crystal & symmetry & case & method & remark & result & expt. \\
\hline
Sr$_3$Ga$_3$Ge$_2$TaO$_{14}$ & P321, trigonal & +3% (0001) biaxial strain, out-of-plane dimension fixed & TM & doubtful & hole conductivity effective mass (directional harmonic mean) 3.260 m0 & - \\
C$_6$H$_8$N$_2$ & P2$_1$/c, monoclinic & under 6 GPa & rVV10 & - & atomic volume 6.9 Å³ per atom & C6H8N2 (P21/c) at ambient pressure: volume = 9.54 Å³/atom (183 K, diffraction) \\
Al$_3$S$_4$ & Fd-3m, cubic & - & PBEsol & - & softest optical mode frequency at q = 0 (negative if unstable) 124.5 cm^-1 & - \\
ordered ScAs$_{0.5}$Sb$_{0.5}$ & Fd-3m, cubic & - & SevenNet-l3i5 (machine-learned potential) & - & G$_{VRH}$ 28.57 GPa; Young's modulus E in the Hill approximation 75.43 GPa; max. Γ phonon freq. (computed cell) 217.6 cm^-1; E − E(P4/mmm ordering) -46.79 meV/atom; Poisson's ratio ν$_H$ in the Hill approximation 0.320; longitudinal wave speed c$_L$ in a polycrystal 4.565 km s⁻¹ & - \\
Co$_5$Pd$_2$ & C2/m, monoclinic & - & PBEsol & - & a-axis length 8.095 Å; b 3.604 Å; unit-cell parameter c 5.735 Å; density ρ 10.20 g/cc; mean nearest-neighbour distance 2.513 Å; conventional unit-cell parameter β 98.80 deg & - \\
Cd$_2$SnO$_4$ & Fddd, orthorhombic & - & MACE-MPA-0 (machine-learned potential) & - & atomic volume 15.1 Å³ per atom & Cd2SnO4 (Pbam): volume = 12.51 Å³/atom (diffraction) \\
TiTe$_3$ & P4/mmm, tetragonal & (110) biaxial strain, ε = +2% & r2SCAN & - & net magnetic moment μ 0.47 Bohr magnetons per atom & - \\
WSi & P4/nmm, tetragonal & - & r2SCAN & - & E$_{form}$ -0.22 eV atom⁻¹ & - \\
Zr2C & Pnma & - & r2SCAN & - & density ρ 6.204 g/cc; mean nearest-neighbour distance 2.295 Å; a-axis length 11.04 Å; b 3.398 Å; unit-cell parameter c 5.551 Å; mean distance between the zirconium site and the 3 closest atoms 2.309 Å & - \\
Ta$_3$WAs$_4$ & Cc, monoclinic & - & MACE-MPA-0 (machine-learned potential) & - & E$_{form}$ -0.35 eV atom⁻¹ & - \\
CaZnO$_2$ & Pmmn, orthorhombic & - & r2SCAN & - & conduction-band effective mass 0.33 m0 & - \\
Hf$_2$RuPt & Pmmm, orthorhombic & - & OFR2 & - & N(E) within ~0.4 eV of E$_F$ 0.755 states/eV per atom & - \\
Nb7Sn & I4/mmm & - & MACE-MPA-0 (machine-learned potential) & - & c$_{44}$ 34.16 GPa; Poisson's ratio ν$_H$ in the Hill approximation 0.398; longitudinal wave speed c$_L$ in a polycrystal 5.161 km s⁻¹; transverse sound velocity v$_t$ of the polycrystalline aggregate 2.123 km s⁻¹; Debye temperature from elastic constants 270.4 K & - \\
TaNb2MoCo8 & P3m1 & at 2.5 GPa & HISS & doubtful: the cell isn't fully relaxed & net magnetic moment μ 1.64 Bohr magnetons per atom & - \\
Bi$_2$O$_2$Te & I4/mmm, tetragonal & (100) biaxial strain, ε = +0.8% & PET-OMAD-S (machine-learned potential) & - & strain energy 1.033 meV/atom; ⟨σ$_∥$⟩ (tension positive) 0.960 GPa & - \\
Mg$_2$CrTaN$_4$ & P2/m, monoclinic & -0.75% [100] uniaxial strain & HSE06 & - & atomic volume 9.9 Å³ per atom & - \\
MgTaAg6 & P4/mmm & on the lattice of MgTaPd6 & PBEsol & - & mean nearest-neighbour distance 2.753 Å; mean distance between the silver site and the 12 closest atoms 2.763 Å & - \\
MoCo$_2$Pt & P4/mmm, tetragonal & - & r2SCAN & - & atomic volume 12.9 Å³ per atom & - \\
Sr$_3$Mg$_2$P$_4$ & C2/m, monoclinic & (100) biaxial strain, ε = +1% & HSE06 & - & calculated lowest direct bandgap 0.567 eV & - \\
Ga$_6$NPAs$_4$ & Pm, monoclinic & - & r2SCAN & - & average distance from the Ga site to the atoms in its nearest-neighbour shell 2.340 Å & - \\
RbPrCdSe3 & Cmcm & - & MACE-MPA-0 (machine-learned potential) & without LO-TO splitting & ω$_{max}$(Γ) 192 cm^-1 & - \\
K$_2$TeBrCl$_5$ & I4mm, tetragonal & +2.4% [100] uniaxial strain & LDA & - & calculated energy gap 2.18 eV & - \\
Pb6S2SeTe3 & Pmmm & +1.5% biaxial strain in the (001) plane, other dimensions held & PET-OMat-S (machine-learned potential) & - & strain energy 4.354 meV/atom; ⟨σ$_∥$⟩ (tension positive) 1.398 GPa & - \\
ScNbO4 & Cmmm & -0.8% uniaxial strain along [100] & HSE06 & - & calculated lowest direct bandgap 3.787 eV; hole conductivity effective mass (directional harmonic mean) 1.887 m0 & ScNbO4 (P2/c): optical gap = 4.8 eV (from a fit with excitons, not a Tauc plot, at room temperature, by diffuse reflectance, on a powder) \\